Calculated properties

Calculations on Ni4Sn5Ge3 (P-43m) with DFT-LDA yield an E$_{mix}$ (ref. NiSn$_2$ and NiGe$_2$, both Fm-3m) of 41.13 meV/atom.

Calculations on CsInRuH6 (P312) with DFT (r2SCAN) yield an elastic stiffness constant C$_{33}$ of 59.83 GPa, an elastic stiffness constant C$_{44}$ of 0.74 GPa and a Poisson's ratio (Voigt–Reuss–Hill average) of 0.394.

With evGW@r²SCAN, we obtain for SiTe (Cmc21) (-3% biaxial strain in the (010) plane) a calculated bandgap energy of 1.06 eV. In the lab, unstrained SiTe (amorphous) shows an optical gap of 1.24 eV (mobility edge to mobility edge transition, pump-probe reflectivity).

With HISS, we obtain for ZnCdGa$_4$O$_8$ (#12) a cell volume per atom of 10.6 Å^3/atom.

Calculations on CoSb2-type IrN$_2$ (ε_[100] = -1.5%, uniaxial) with B3LYP+SOC (remark: without LO-TO splitting) yield a highest Γ-point phonon frequency of 927 1/cm.

With PET-OMAD-S (machine-learned potential), we obtain for MgCdZn$_2$Te$_2$S$_2$ (#3) a shear modulus (VRH average) of 19.44 GPa, an E$_{VRH}$ of 51.79 GPa, a maximum zone-centre vibrational frequency of the computational cell of 320.2 1/cm, an E$_{mix}$ (ref. MgCdZn$_2$S$_4$ and MgCdZn$_2$Te$_4$, both P-42m) of 46.58 meV/atom, a Poisson's ratio (Voigt–Reuss–Hill average) of 0.332 and a v$_L$ (polycrystal) of 4.037 km/s.

With hybrid DFT (HSE06), we obtain for MgZnCdHgSe$_4$ (#82) a calculated bandgap energy of 1.65 eV.

Calculations on Rb$_2$ZrCl$_2$Br$_4$ (#12) with PET-MAD-S 1.6+D3(BJ) (machine-learned potential) yield a softest optical mode frequency at q = 0 (negative if unstable) of 20.49 1/cm.

With vdW-DF-C09, we obtain for AlGa2P2Sb (Cm) a cell volume per atom of 23.3 Å^3/atom.

With hybrid DFT (HSE06), we obtain for FeRu$_3$Pt$_4$ (#139) (remark: not the ground state; doubtful) a ΔE$_f$ of -0.13 eV per atom.

Calculations on Ti$_2$WNi (#225) with DFT (r2SCAN) yield a density of states N(E) averaged over approximately E$_F$ ± 0.2 eV of 0.442 states/eV per atom, a mean magnitude of the group velocity on the Fermi surface of 3.217 10⁵ m/s, a Drude plasma energy ħω_p averaged over directions of 3.280 eV and a direction-averaged resistivity scaling figure of merit (ρ$_{0λ}$) of 18.10 10⁻¹⁶ Ω m².

Calculations on Y$_5$LiS$_8$ (#82) with DFT (PBEsol) yield a harmonic mean of the directional hole effective masses of 0.592 m_e, a shear modulus (VRH average) of 44.65 GPa, an E$_{VRH}$ of 112.8 GPa, an elastic stiffness constant C$_{11}$ of 152.1 GPa, an elastic stiffness constant C$_{12}$ of 37.22 GPa and an elastic stiffness constant C$_{13}$ of 44.55 GPa.

Calculations on TiZr$_3$S$_5$Se$_3$ (#156) with rVV10 yield a ΔE$_f$ of -1.47 eV per atom.

With hybrid DFT (HSE06), we obtain for Rb$_2$PdF$_3$Cl (#38) ([001], [010] shear strain component = +2.25%) a calculated direct gap E$_g$,dir of 3.800 eV, an E$_{strained}$ − E$_{unstrained}$ of 0.490 meV/atom and a shear component of the stress tensor of 0.293 GPa.

Calculations on Mg$_2$HgS$_3$ (#9) with DFT-LDA yield an electron band mass of 0.21 m_e.

Calculations on HfZnGa$_2$ (#123) with hybrid DFT (HSE06) yield a softest optical mode frequency at q = 0 (negative if unstable) of 120.5 1/cm.

Calculations on CsPO$_3$ (#71) with PBEsol+D3(BJ) yield a cell volume per atom of 20.0 Å^3/atom.

Calculations on TiTaPd$_2$Si$_2$ (#38) (lattice parameters set to TiTaNi$_2$Si$_2$ values) with DFT (PBEsol) yield a density of states N(E) averaged over approximately E$_F$ ± 0.2 eV of 0.593 states/eV per atom.

Calculations on orthorhombic PbCl$_2$ with PET-OMAD-S (machine-learned potential) yield a cell volume per atom of 25.6 Å^3/atom. When PbCl2 (Pnma) is measured, the volume is 25.91 Å³/atom (diffraction).

Calculations on Mo$_3$S$_5$Te (#157) with rVV10 yield an elastic stiffness constant C$_{33}$ of 50.28 GPa, an elastic stiffness constant C$_{44}$ of 12.67 GPa and a Poisson's ratio (Voigt–Reuss–Hill average) of 0.345.

With hybrid DFT (HSE06), we obtain for Hf$_3$Zr$_3$AuSn (#146) a density of states N(E) averaged over approximately E$_F$ ± 0.4 eV of 0.591 states/eV per atom, a maximum zone-centre vibrational frequency of the computational cell of 256.7 1/cm and an E$_{mix}$ (ref. Zr$_6$AuSn and Hf$_6$AuSn, both Pm-3) of 1.103 meV/atom.

Calculations on LiAg2AlF6 (Fm-3m) with HSE12s yield a calculated bandgap energy of 4.87 eV.

Calculations on SiGe (Imm2) (at 0.5 GPa) with DFT (PBEsol) yield a cell volume per atom of 22.3 Å^3/atom.

Calculations on rhombohedral CaHgI2 (R-3m) with DFT (PBEsol) yield a softest optical mode frequency at q = 0 (negative if unstable) of 19.08 1/cm, an average ε$_∞$ of 4.180, a direction-averaged n(0) of 2.044 and a birefringence (n$_e$ − n$_o$) of 0.044.